Sn on Zr's site in monoclinic ZrO2 [P21/c] (charge +1, spin 1/2, about C1 symmetry, nucleus: Sn with 7 O at 2.03 to 2.41 Å, part of the defect, 2.17 Å from the atom with the most spin) was studied in DD-PBE0 on HSE06 geometries (remark: the isotropic part lacks core polarization), where its a$_{iso}$(¹¹⁹Sn) equals 137 MHz and its A$_{dip}$(¹¹⁹Sn) (A∥ = A$_{iso}$ + 2A_dip) equals 5.15 MHz. The reaction Hf(MeCp)2Me(OMe) → C14H19HfO* + H* (by C-H scission; Hf(MeCp)2Me(OMe) = methoxo(methyl)bis(methylcyclopentadienyl)hafnium) at a full inhibitor layer of aniline (bound by aniline → C6H6N* + ½ H2; 1.9 per nm²), less one molecule per cell, on clean Ru(0001) surface (1.57 nm² of surface per supercell) was studied in r2SCAN+rVV10 (remark: an unconfirmed saddle; other bonds change too), where its C–H distance between the reacting atoms in the transition state equals 1.54 angstrom, its H–Ru distance between the reacting atoms in the transition state equals 1.64 angstrom and its C–Ru distance between the reacting atoms in the transition state equals 2.08 angstrom. A Li interstitial defect in diamond cubic Si (charge +1, atom: Si with 4 Si at 2.34 to 2.40 Å and 1 Li at 2.44 Å, 2.4 Å from the defect) was studied in HSE06 ΔSCF on r2SCAN geometries (remark: such values missed their lab check; one k-point can split like atoms by about 0.3 eV; the frozen core may make Si's shifts 10 to 20% too large), where its Si 2p binding energy shift with respect to the pristine bulk equals 0.51 eV. Within r2SCAN, Nb5Ni4P4 [I4/m] is found to have a lattice parameter a of 9.930 angstrom and a c-axis lattice parameter of 3.511 angstrom. Experimentally, it has a = 9.93, c = 3.524 Å.